Simulation summary

| Crystal | Symmetry | System | measured | Functional | Remark | Result |
|---|---|---|---|---|---|---|
| FeSi2 | P4/mmm | -0.75% uniaxial strain along [100] | - | GGA-PBE | - | lowest Γ-point phonon frequency excluding acoustic modes (imaginary reported as negative) 222.7 1/cm |
| HgZn3SeSTe2 | Cm, No. 8 | - | - | GGA-PBE | - | ΔEf -0.5 eV/atom |
| TaMo3S8 | Imm2 | -0.5% uniaxial strain along [001] | - | PBE+D3(BJ) | - | strain energy Es 0.325 meV per atom; longitudinal stress in uniaxial tension (+) or compression (−) -1.042 GPa |
| In2Al2PAs3 | Pm, No. 6 | - | - | DFT-LDA | - | unit-cell edge length a 5.775 Å; lattice parameter b 4.081 Å; cell length c 8.186 Å; crystal density 4.642 g/cc; mean NN distance 2.449 Å; ∠(a, c) of the conventional cell 90.11 deg |
| β-ThNi2P2 | - | (100) biaxial strain, ε = +0.75% | - | SevenNet-l3i5 (machine-learned potential) | - | strain energy Es 1.214 meV per atom; avg. in-plane stress (+ = tension) 1.700 GPa |
| Sc3AlO6 | Cm, No. 8 | - | - | MACE-MPA-0+D3(BJ) (machine-learned potential) | without LO-TO splitting | maximum zone-center phonon frequency (no LO-TO splitting) 712 1/cm |
| Ge2Sb2Se2Te3 | Cm, No. 8 | - | - | GGA-PBE | doubtful | calculated bandgap energy 0.3 eV |
| ScGa2AlO6 | R3, No. 146 | - | - | GGA-PBEsol | - | electron band mass 0.37 mₑ |
| BiAlO3 | R3m, No. 160 | uniaxial strain ∥ [11-20]: +1.5% | - | HSE | - | calculated bandgap energy 3.7 eV |
| SrMn2BiO6 | I4mm, No. 107 | -3.6% axial strain along [100] at fixed cross-section | - | r²SCAN | - | mean NN distance 2.010 Å; min. Sr–1NN distance 2.632 Å; longest Sr bond length in the first coordination shell 2.786 Å |
| TiWO5 | Amm2, No. 38 | uniaxial strain ∥ [010]: -1.6% | - | DFT-LDA | - | cell volume per atom 13 Å^3/atom |
| Hg4SSe2Te | P3m1 | - | - | r²SCAN | - | C44 11.29 GPa; ν_VRH 0.374; longitudinal wave velocity of the polycrystalline aggregate 2.923 km s⁻¹; vt (polycrystal) 1.310 km s⁻¹; ΘD (elastic) 141.3 K |
| LiFeNO4 | Pnma | - | - | MACE-MPA-0 (machine-learned potential) | not the ground state | lowest Γ-point phonon frequency excluding acoustic modes (imaginary reported as negative) 89.60 1/cm |
| wurtzite InSb | - | - | InSb (F-43m): shear modulus = 22.1 GPa (isotropic average of measured elastic constants); InSb (zincblende, F-43m): Young's modulus = 61.9 GPa (isotropic polycrystal average) | GGA-PBEsol | doubtful | Voigt–Reuss–Hill shear modulus 18.72 GPa; Hill-averaged Young's modulus 49.07 GPa; C11 69.62 GPa; C12 35.22 GPa; C13 23.96 GPa; C33 83.73 GPa |
| double perovskite Ba2NiMoO6 | - | - | - | WC | - | total magnetic moment per atom 0.2 μB per atom |
| SnSTe | - | sheet | - | r²SCAN | - | DOS near EF (about ±0.2 eV) 0.257 states/eV per atom; average in-plane Young's modulus Y2D 33.79 N/m |
| hcp Hf | - | - | - | MACE-MPA-0 (machine-learned potential) | - | lowest Γ-point phonon frequency excluding acoustic modes (imaginary reported as negative) 58.39 1/cm |
| wurtzite InAs | P63mc | - | InAs (F-43m): volume = 27.79 Å³/atom (diffraction) | DFT-LDA | - | cell volume per atom 27 Å^3/atom |
| AlB2N3 | R32, No. 155 | - | - | rVV10 | doubtful | hole conductivity effective mass (directional harmonic mean) 1.150 mₑ |
| FeS | P4/nmm, No. 129 | (001) biaxial strain, ε = -0.8% | - | DFT-LDA | - | lowest Γ-point phonon frequency excluding acoustic modes (imaginary reported as negative) 257.5 1/cm |
| SnCd3Se2Te2 | P4mm, No. 99 | - | - | r²SCAN | - | calculated bandgap energy 0.0 eV |
| PbHg3Se2Te2 | Pm, No. 6 | - | - | GGA-PBE | - | cell volume per atom 36 Å^3/atom |
| 2H-CuAlO2 | P6_3/mmc, No. 194 | (0001) biaxial strain, ε = -1% | - | vdW-DF-C09 | - | calculated minimum vertical band gap 2.587 eV |
| YSi2TaO8 | I-4m2, No. 119 | - | - | GGA-PBE | - | lowest Γ-point phonon frequency excluding acoustic modes (imaginary reported as negative) 125.2 1/cm; orientationally averaged electronic relative permittivity εr,∞ 4.165; orientationally averaged refractive index in the long-wavelength limit 2.041; birefringence (ne − no) 0.090 |